Simulation summary

Formula; Symmetry; Case; observed; Functional; Remark; Result
ZnAl2Te4; I-4; -; -; r2SCAN+rVV10; -; net magnetic moment μ 0.0 μB per atom
YAl₃N₄; P6₃mc; -; -; r²SCAN; -; net magnetic moment μ 0.0 μB per atom
Pd₅Hg₈Te₂; P4̄m2; -; -; r2SCAN+rVV10; -; mean atomic volume 22 Å³/atom
HgTe (mercuric telluride); P3̄m1; (101̄2) facet; -; r2SCAN+rVV10; -; E_surf 0.1 J/m2
Ca₂NiRh₅B₂; P4/mbm; -; -; GGA-PBEsol; -; mean atomic volume 13 Å³/atom
Ti2TaS5; P-3m1; -; -; r2SCAN+rVV10; the magnetic order is undecided; net magnetic moment μ 0.0 μB per atom
CrRuAl₃; P4/nmm; -; -; r²SCAN; -; net magnetic moment μ 0.0 μB per atom
In₄AsS₃; I4/mmm; -; -; r²SCAN; -; mean atomic volume 22 Å³/atom
Hf₃B; Pnma; compare: mixture; -; BEEF-vdW against the same mixture relaxed again; -; BEEF-vdW energy relative to the mixture of competing phases 20 meV per atom
Ga₂ZrO₅; C2/c; -; -; r²SCAN; -; mean atomic volume 11 Å³/atom
dolomite-type barium titanium borate; -; -; -; HSE; -; calculated smallest valence-to-conduction band separation at the same k-point 4.24 eV
Mn₂CoZn; P4/mmm; -; -; the RPA on formation and cohesion (on r2SCAN's orbitals); from α-Mn and ferromagnetic hcp Co; formation energy in the random phase approximation -0.11 eV atom⁻¹
BiRuF7; Pnnm; no spin; -; r2SCAN+rVV10; -; formation energy from the elements -2.2 eV atom⁻¹
KBaAuTe; P4/nmm; -; -; HSE; -; calculated VBM–CBM gap 2.0 eV
TiNbAs; Pnma; -; -; r²SCAN; -; mean atomic volume 17 Å³/atom
B20 FeGe; P213; -; volume = 12.89 Å³/atom (diffraction); GGA-PBEsol; -; mean atomic volume 12 Å³/atom
Nb₄VO₁₂; P1; -; -; r2SCAN+U; -; "shear modulus G 57 GPa; Young's modulus (Y) 142 GPa"
NbF (niobium monofluoride); P1; -; -; r²SCAN; -; net magnetic moment μ 0.0 μB per atom
MgBe₂H₆; P2₁; -; -; r²SCAN; -; mean atomic volume 9 Å³/atom
Y₂MnBBi; Cmmm; -; -; r2SCAN+rVV10; -; mean atomic volume 22 Å³/atom
CuAuGe; F4̄3m; -; -; r²SCAN; -; formation energy from the elements 0.1 eV atom⁻¹
NiScGa₂S₅; R3m; -; -; r2SCAN+rVV10; -; "largest atomic magnetic moment 0.94 μ_B; Js 0.07 T; magnitude of the spin polarisation P at the Fermi energy 41 %; energy by which FM order is favored over the best competing order 7 meV per magnetic atom"
Sr2SnWO6; P-3; -; -; r²SCAN; -; formation energy from the elements -2.6 eV atom⁻¹
Ga₂O₃ (gallia); I4/m; (110) facet; -; r²SCAN; -; E_vac − E_VBM 7.3 eV